Computed values

With DFT (PBE), we obtain for ordered Hg0.5Zn0.5Te [P3m1] a theoretical bandgap of 0.00 eV.

Calculations on a (110)-oriented SnZrS4 surface [Imma] (5.1 Å film) with HSE06@PBE yield a theoretical bandgap of 1.92 eV.

Calculations on BN [Fmm2] with HSE06@PBE yield a theoretical bandgap of 4.64 eV. As measured, BN (phase not stated) has a band gap of 6.4 eV (300 K, indirect).

With HSE06@PBE, we obtain for BiNbLi2O6 [R-3] a theoretical bandgap of 2.55 eV.

With revTPSS, we obtain for a sheet of Bi2Sb2S3Te3 [C2/m] (1 layer) a theoretical bandgap of 0.78 eV.

With PBE0, we obtain for zinc-blende AgI a theoretical bandgap of 3.14 eV. Experiment gives it a band gap of 2.8 eV (zincblende).

With HSE06@PBE, we obtain for a (11-20)-oriented AlGa2As3 surface [P3m1] (6.1 Å film) a theoretical bandgap of 0.95 eV.

Calculations on the (0001) surface of SnO2 [P3121] (6.3 Å film) with HSE06@PBE yield a theoretical bandgap of 2.94 eV. In experiments on bulk SnO2 (phase not stated), the band gap is 3.5 eV (before swift heavy ion irradiation).

With RPBE, we obtain for Ni2HfSb [P6_3/mmc] a theoretical bandgap of 0.00 eV.

With WC, we obtain for a (10-10)-oriented surface of moncheite (PtTe2) (14.0 Å film) a theoretical bandgap of 0.00 eV. Experimentally, PtTe2 (1T monolayer, P-3m1) has a band gap of 0.51 eV (monolayer, film, scanning tunneling spectroscopy).

With PBE0@PBE, we obtain for ordered AlSb0.25As0.75 [P-43m] a theoretical bandgap of 1.95 eV.

Calculations on AuCuSn2 [P-3m1] with DFT (PBEsol) yield a theoretical bandgap of 0.00 eV.